Compound; Space group; Functional; Remark; Formation energy from the elements [eV/atom]; measured
CaCo2GeP; No. 107; WC; doubtful: it includes the strain energy of another functional's geometry; -0.7; -
Pt2Al3; I4/mmm; DFT-r2SCAN; -; -0.9; Pt2Al3 (P-3m1): formation enthalpy = -475 kJ/mol (quoted from the de Boer and Pretorius compilations)